Simulation summary

CrB-type NbB in Cmcm
functional: DFT (PBEsol)
electrical resistivity at 300 K: 8.9 μΩ cm
measured: resistivity 64.5 μΩ cm (293 K, compiled value from a 1956 measurement)

YSc$_{2}$InN$_{4}$ in #25, under biaxial strain of -1% in the (010) plane
functional: PBEsol on HSE06 bands+SOC
isotropic average of the electron mobility at room temperature: 359.7 cm² V⁻¹ s⁻¹
electron mobility at room temperature averaged over directions in the strained plane: 476.9 cm² V⁻¹ s⁻¹
electron mobility perpendicular to the strained plane at room temperature: 125.4 cm² V⁻¹ s⁻¹
orientation-averaged mobility of holes at room temperature: 136.8 cm² V⁻¹ s⁻¹
hole mobility at room temperature averaged over directions in the strained plane: 171.4 cm² V⁻¹ s⁻¹
hole mobility μ$_{h}$ normal to the plane of strain at room temperature: 67.59 cm² V⁻¹ s⁻¹

Pd$_{2}$In$_{3}$ in #164, biaxially strained by -2.4% in the (0001) plane, cell otherwise fixed
functional: r2SCAN meta-GGA
remark: doubtful: the k-mesh, or the interpolation on it, may be too coarse
shortest In nearest-neighbour distance: 2.700 Å

Hf$_{2}$PtAu in #65
functional: DFT (PBEsol)
remark: doubtful: it relaxed to a cell whose proportions differ from the given one's by over 8%
bare c-axis plasma frequency ω$_{p}$,c: 6.091 eV
ρ$_{0λ}$ averaged over transport directions: 7.868 10⁻¹⁶ Ω m²
ρ$_{0λ}$ within the basal plane: 8.486 10⁻¹⁶ Ω m²
(ρλ)_c: 6.867 10⁻¹⁶ Ω m²
Hill-averaged Poisson ratio: 0.432
v$_{L}$ (polycrystal): 3.535 km/s

GeSi$_{2}$C$_{2}$Sn in #119
functional: HISS
lowest zone-center optical phonon frequency (negative if imaginary): 136.9 1/cm

RbScC$_{2}$O$_{6}$ in #148
functional: DFT (PBEsol)
ΔH$_{f}$: -2.19 eV atom⁻¹

KNa2PO3S in Cm, -0.5% biaxial strain in the (001) plane
functional: MACE-MPA-0 (machine-learned potential)
elastic strain energy: 0.142 meV per atom
mean in-plane stress σ$_{∥}$ (positive = tensile): -0.266 GPa

Cd$_{3}$SnS$_{4}$ in #121, keeping the Cd$_{3}$SnSe$_{4}$ lattice
functional: DFT (PBEsol)
ε(0): 13.8

InSnF$_{5}$ in #71, under biaxial strain of +0.75% in the (001) plane
functional: r2SCAN+SOC
calculated direct band gap: 3.311 eV

Cs2KMoBrF5 in I4mm, -1.5% biaxial strain in the (001) plane
functional: DFT-LDA
largest atomic spin magnetic moment: 2.514 Bohr magnetons

Ag$_{2}$InF$_{5}$ in #71
functional: optPBE-vdW
electron effective mass: 0.47 m_0

YCd$_{2}$SbO$_{6}$ in #146
functional: DFT-LDA
ΔH$_{f}$: -2.15 eV atom⁻¹

MnRuNiAl in #216, uniaxial strain ∥ [001]: +0.75%
functional: DFT (PBEsol)
calculated bandgap energy: 0.00 eV

LaAgZn$_{2}$ in #216, keeping the ScAgZn$_{2}$ lattice
functional: MS-B86bl
mean density of states in a window of roughly ±0.2 eV centred on E$_{F}$: 0.296 states/eV per atom
average Fermi velocity: 5.589 10⁵ m/s

Pb$_{2}$SeTe in #25, uniaxial strain ∥ [010]: +1.6%
functional: HISS
remark: without LO-TO splitting
ω$_{max}$(Γ): 98 1/cm

Nb$_{6}$C$_{2}$O$_{3}$N in #8
functional: HSE06 hybrid DFT
ΔH$_{f}$: -1.34 eV atom⁻¹